Ga1 Sb1 (space group P4/mmm) by r²SCAN → volume 25.3 Å3/atom
zircon-type BNbO4, [110], [001] shear strain component = +4.5% by GGA-PBE → ⟨dNN⟩ 1.571 angstrom, shortest center-to-vertex distance in the B coordination polyhedron 1.467 angstrom, largest B–ligand distance in the first coordination shell 1.488 angstrom
Pd2 Si2 Th1 (space group I4/mmm), (001) biaxial strain, ε∥ = +2.4%, ε⊥ = 0 by GGA-PBEsol → near-Fermi-level density of states (DOS, window half-width ≈ 0.2 eV) 0.454 states/eV per atom, strain energy per atom 19.89 meV atom⁻¹, ⟨σ∥⟩ (tension positive) 7.109 GPa
Ge1 Se1 Sn1 Te1 (space group Pm) by HSE → calculated minimum direct band gap 1.055 eV
Ge1 Pt1 Si1 Ti1 (space group Pmc2_1) by r²SCAN → near-Fermi-level density of states (DOS, window half-width ≈ 0.2 eV) 0.507 states/eV per atom
Pb1 S1 Se1 Zn1 (space group R3m) by PBE0 → calculated energy gap 1.03 eV
PbCd2F6 (space group I4/mmm), +3% biaxial strain in the (001) plane by GGA-PBE → volume 15.5 Å3/atom
Cd1 Mg1 S4 Zn2 (space group Amm2), +3.6% biaxial strain parallel to (010) by r²SCAN → calculated minimum direct band gap 2.088 eV
Mg1 S1 Se1 Zn1 (space group P3m1), +1% biaxial strain parallel to (0001) by GGA-PBE (remark: without LO-TO splitting) → highest optical phonon frequency at Γ 329 1/cm
CdZnSeTe (space group P3m1), on the lattice of MgZnSeTe by GGA-PBEsol (remark: doubtful) → static relative permittivity 10.8
Al3 As4 In3 N2 (space group P3m1), same cell size and shape as In3Al3N2P4 by GGA-PBEsol → near-Fermi-level density of states (DOS, window half-width ≈ 0.4 eV) 0.110 states/eV per atom
CuTaS3 (space group Amm2), on the lattice of NaTaS3 by PW91 → near-Fermi-level density of states (DOS, window half-width ≈ 0.2 eV) 0.242 states/eV per atom
Cu6 Ga1 Pt1 (space group P4/mmm), (110) biaxial strain, ε∥ = -3%, ε⊥ = 0 by RPBE → near-Fermi-level density of states (DOS, window half-width ≈ 0.2 eV) 0.336 states/eV per atom
Ge1 Hf1 O8 Zr2 (space group P-4m2), at 5 gigapascals by PET-OMat-S (machine-learned potential) → volume 10.9 Å3/atom
ordered W0.5Mo0.5O3 (space group Pmm2) by r²SCAN → calculated energy gap 0.48 eV
Ga1 In1 O3 (space group C2/m) by optB86b-vdW → average electron effective mass 0.19 m₀
cubic Mg2Si by PET-OMAD-S (machine-learned potential) → longitudinal sound speed in the polycrystalline material 7.261 km/s, aggregate shear-wave velocity VS 4.508 km/s, elastic Debye temperature θD 535.7 K; vs experimental value: Debye temperature = 398 K
Al1 Ga1 In2 Se6 (space group Cm) by GGA-PBEsol → volume 24.0 Å3/atom
Mn1 Pb1 (space group P2_13) by GGA-PBE (remark: not the ground state) → volume 21.6 Å3/atom
ordered In0.6Ga0.4P (space group R3m), uniaxial [11-20] strain of +1.5% by GFN1-xTB (tight binding) → strain energy per atom 1.370 meV atom⁻¹, stress along the uniaxial loading direction (positive for tension) 1.189 GPa
Ca1 O3 Os1 (space group I4/mcm), uniaxial [110] strain of +1.5% by GGA-PBE → mean transverse normal strain -0.370 %
Ge3SiO8 (space group P2/m), +2.4% biaxial strain in the (010) plane by rSCAN → calculated energy gap 2.55 eV
h-ScN (space group P63/mmc), -2% uniaxial strain along [0001] by GGA-PBEsol (remark: without LO-TO splitting) → highest optical phonon frequency at Γ 527 1/cm; vs experimental value: ScN (Fm-3m): highest zone-centre phonon = 340.7 cm⁻¹ (film, spectroscopic ellipsometry)
Re3SnS6Se2 (space group Pm) by PBE+D3(BJ) → formation energy -0.30 eV atom⁻¹
Pt2NiCd (space group C2/m) by LDA (VWN) → near-Fermi-level density of states (DOS, window half-width ≈ 0.2 eV) 0.950 states/eV per atom, average electron speed at the Fermi level 3.430 10⁵ m/s
N2 Sn1 Zn1 (space group P2_1/c) by DFT-LDA → VRH shear modulus G 56.37 GPa, Young's modulus (Voigt–Reuss–Hill average) 150.0 GPa, energy per atom referenced to the Ima2 structure -391.9 meV atom⁻¹, Poisson's ratio (Voigt–Reuss–Hill average) 0.330, longitudinal sound speed in the polycrystalline material 5.883 km/s
Cd2ZnS2Se (space group P3m1), +3.6% uniaxial strain along [11-20], other dimensions held by r²SCAN → calculated minimum direct band gap 1.331 eV
Al1 As2 B1 (space group C2/m) by HSE → calculated energy gap 0.00 eV
Pb6 S3 Se5 Zn2 (space group Pm) by GGA-PBEsol → volume 26.5 Å3/atom
NbN (space group Fm-3m) by r²SCAN → near-Fermi-level density of states (DOS, window half-width ≈ 0.2 eV) 0.475 states/eV per atom, average electron speed at the Fermi level 8.497 10⁵ m/s
ZnO (space group P63mc) by GGA-PBEsol (remark: doubtful: it includes the strain energy of another functional's geometry) → formation energy -1.44 eV atom⁻¹; vs experimental value: ZnO (wurtzite, P63mc): formation enthalpy = -350.5 kJ/mol (298.15 K)
Al1 Ga1 La1 O6 Y1 (space group R3), -1.5% biaxial strain parallel to (0001) by r²SCAN → harmonic average of the effective mass of holes over crystal directions 1.650 m₀